KSr2Cu2 in P-6m2, #187 / r²SCAN / formation energy: -0.04 eV/atom
RbBr3 in Pnnm, #58 / r2SCAN with independent particles and HSE06's gap / electronic permittivity by independent particles: 3.82 / Abbe number: 9.1 / spread of the onset of absorption between polarisations: 0.49 eV / absorption coefficient at 589 nm: 0.00 per μm
ZnBe3I4Br4 in C2 / r2SCAN+rVV10, averaged at 300 K / mean hole mass: 3.71 mₑ
Pd2Cu2Cd3Sn in R-3m, #166 / r2SCAN+rVV10 / magnetic moment: 0.00 μB/atom
antifluorite Rb2Te in Fm-3m, #225 / HSE06 / computed least direct gap: 2.93 eV
PdAsS in Pmn21, #31 / r²SCAN / volume: 18.5 Å³/atom [lab value: PdAsS (P213): volume 17.56 Å³/atom (diffraction)]
PbSn(CN2)2 in Pmc21, #26 / r2SCAN+rVV10 / holes' distance to the next band at their edge: 0.31 eV / electrons' least distance to the next band, among the states near their edge: 0.00 eV / holes' least distance to the next band, among the states near their edge: 0.00 eV / hole mass in the lightest direction within the layers: 0.26 mₑ / ratio of the heaviest to the lightest hole mass within the layers: 16.7
LiSi2As3 in Cmc21, #36 / r²SCAN / formation energy: -0.27 eV/atom
ZnBe2Cl6 in Ccce, #68 / r2SCAN+rVV10 / lowest optical vibration: 40 cm⁻¹ / highest vibration at Γ, with the longitudinal shift: 655 cm⁻¹ / total width of the hyperbolic ranges: 211 cm⁻¹ / lowest polar vibration: 93 cm⁻¹
Al4CrO5(OH)5 in P21/m, #11 / r2SCAN+rVV10 / volume: 7.9 Å³/atom
BaSr3Pb3Si in Imm2 / r²SCAN / computed band gap: 0.00 eV
SrPd9P5 in P63/mmc, #194 / r²SCAN / lowest optical vibration: 14 cm⁻¹ / highest vibration at Γ, without the longitudinal shift: 430 cm⁻¹ / frequency of Sr in step with its own copies: 43 cm⁻¹
baddeleyite (ZrO2) / r²SCAN / density: 5.78 g/cm³ / energy above competing phases: -364 meV/atom / cohesive energy: 7.53 eV/atom [lab value: density 5.69 g/cm³ (baddeleyite, specific gravity of pigment), cohesive energy 7.63 eV per atom (monoclinic, atomization enthalpy at 298 K, thermochemical cycle)]
Li4(OH)2Se in C2/m / r2SCAN+D4 / density-of-states mass of the electrons: 0.50 mₑ / electrons' least distance to the next band, among the states near their edge: 1.91 eV / electron mass in the lightest direction: 0.36 mₑ / electron mass in the heaviest direction: 0.64 mₑ / electrons' distance to the next band at their edge: 2.12 eV / density-of-states mass of the holes: 5.07 mₑ
PbSb2O6-type CaSb2O6 in P-31m, #162 / a calculation of effective masses (r2SCAN on HSE06's structure, without spin-orbit coupling) / hole mass in the lightest direction: 2.58 mₑ / hole mass in the heaviest direction: 8.31 mₑ / holes' distance to the next band at their edge: 0.49 eV / least vertical distance from the electrons' band to the next, near its edge, in r2SCAN: 3.01 eV / holes' least distance to the next band, among the states near their edge: 0.13 eV
RaPdHg in P63/mmc, #194 / PBEsol / logarithmic mean energy of the phonons that couple: 5.5 meV / product of λ and the phonons' mean square energy: 14 meV²
BaSrGeO4 in Pnma, #62 / r²SCAN / density: 5.46 g/cm³ / energy above competing phases: 6 meV/atom / cohesive energy: 5.46 eV/atom
Bi2ZnPdO6 in P21/c, #14 / r²SCAN / formation energy: -1.11 eV/atom
AgTaO3 in P4/mbm, #127 / HSE06 / formation energy: -2.09 eV/atom
CsTl2F3 in I4/mmm, #139 / r²SCAN / magnetic moment: 0.00 μB/atom
Ba2BiVO6 in Cmc21 / r²SCAN (remark: without LO-TO splitting) / highest zone-center phonon: 842 cm-1
CaGaAlS4 in I-4, #82 / r²SCAN / electronic permittivity: 4.65 / lowest optical vibration at Γ: 98 cm⁻¹ / highest vibration at Γ, with the longitudinal shift: 512 cm⁻¹ / mean frequency of the polar vibrations: 151 cm⁻¹
Rb2MgGeCl6 in P21, #4 / r2SCAN+rVV10 / magnetic moment: 0.00 μB/atom
CsKPdC2 in P3m1, #156 / r²SCAN / density: 3.71 g/cm³ / energy above competing phases: 27 meV/atom / cohesive energy: 4.20 eV/atom